[PBEsol] PbSb2O6-type strontium metaantimonate (10-11) surface (space group P-31m, No. 162), 3.5 Å thick layer: ionisation energy = 6.49 eV
[r2SCAN] hafnium titanate (001) surface (space group C2/m, No. 12), 14.4 Å thick layer: ionisation energy = 6.46 eV
[PBE+D3(BJ)] platinum disulphide (space group P-3m1, No. 164), 2D sheet, number of layers: 2: ionisation energy = 5.52 eV
[LDA] BaCl2, (001) film, about 9 Å thick, with F for the outermost Cl: ionisation energy = 6.37 eV
[PBE] zinc blende GeSi (110) surface, d_slab = 21.8 Å, hydrogen termination: ionisation energy = 4.45 eV
[PBE] gallium sesquioxide (11-20) surface (space group R-3, No. 148), 5.1 Å thick layer: ionisation energy = 7.16 eV
[PBEsol] Cd4CsP3 (11-20) surface (space group R-3m, No. 166), 8.7 Å thick layer: ionisation energy = 4.07 eV
[HSE06] gamma-copper monochloride (110) surface, 9.4 Å thick layer: ionisation energy = 6.42 eV
[LAK] cubic boron monoarsenide (110) surface (space group F-43m, No. 216), 16.9 Å thick layer: ionisation energy = 5.33 eV
[HSE06] PbSSnTe (11-20) surface (space group R3m, No. 160), 6.6 Å thick layer: ionisation energy = 4.71 eV
[PBE+D3(BJ)] WS2 (space group P63/mmc), sheet, 3 layers: ionisation energy = 5.14 eV; vs experiment: WS2 (R3m): ionisation energy = 5.74 eV (film, 1 layer)
[HSE06] AlN3ScY (11-20) surface (space group P3m1, No. 156), 6.4 Å thick layer: ionisation energy = 3.96 eV
[RPBE] tin(IV) oxide, film with its surfaces parallel to the (001) planes, thickness of about 8 Å, with substitution of the outermost Sn by Si: ionisation energy = 7.69 eV
[HSE06] Sb2SeTe2, 2D sheet, biaxially strained in-plane by +1.2%: ionisation energy = 5.50 eV
[LDA] GST-124 (space group R3m, No. 160), 2D sheet, 1-layer (remark: doubtful): ionisation energy = 5.21 eV
[PBE] Al2Ga3P5 (11-20) surface (space group R3m, No. 160), 7.8 Å thick layer: ionisation energy = 5.55 eV
[PBEsol] AlN2Sc (11-20) surface (space group P3m1, No. 156), 5.0 Å thick layer: ionisation energy = 4.36 eV
[LDA] In4SSe3 (space group Cm, No. 8), 2D sheet, 1-layer: ionisation energy = 6.22 eV
[LAK] zinc blende gallium monoarsenide (110) surface (space group F-43m, No. 216), 12.1 Å thick layer: ionisation energy = 5.23 eV; vs experiment: ionisation energy = 5.4 eV (single crystal, (110) face, cleaved surface, photoelectric yield spectra)
[PBE] Pb2SSe (11-20) surface (space group R-3m, No. 166), 4.2 Å thick layer: ionisation energy = 4.75 eV
[PBE] LiS2Sc (11-20) surface (space group R-3m, No. 166), 3.7 Å thick layer: ionisation energy = 6.26 eV
[r2SCAN] anti-K2NiF4-type Ca4OP2 (100) surface, 4.5 Å thick layer: ionisation energy = 3.16 eV
[PBE+D3(BJ)] Ga2SeTe (space group P-3m1, No. 164), 2D sheet, 1-layer (remark: doubtful): ionisation energy = 5.38 eV
[PBEsol] CFO3RbSr, film with its surfaces parallel to the (11-20) planes, ~8 Å thick: ionisation energy = 5.31 eV
[rev-vdW-DF2] tetradymite-type Bi2Se2Te, 2D sheet, number of layers: 2: ionisation energy = 5.92 eV
[r2SCAN+rVV10] ferroelectric orthorhombic zirconium(IV) oxide (100) surface, 10.6 Å thick layer (remark: doubtful: the cells may differ in a second way, such as a distortion that only some of them made, so their differences needn't come from the stated change): ionisation energy = 7.64 eV
[r2SCAN+rVV10] Hf2ZrS6 (space group R-3), sheet, 2 layers: ionisation energy = 6.67 eV
[PBE0@PBE] LiN3Si2, film with its surfaces parallel to the (110) planes, thickness ≈ 9 Å, indices referred to the ordered cell: ionisation energy = 6.81 eV
[LDA] Ge2N2O (space group Cmc21), (010) surface, 11.6 Å film: ionisation energy = 6.79 eV
[revPBE] thallium arsenic selenide (11-20) surface (space group R3m, No. 160), 4.9 Å thick layer: ionisation energy = 4.27 eV
[LDA] GaInS2 (space group P6_3mc, No. 186), 2D sheet, number of layers: 2 (remark: doubtful): ionisation energy = 6.45 eV
[rVV10] Bi3SbTe6 (space group Cm), sheet, 1 layer: ionisation energy = 5.31 eV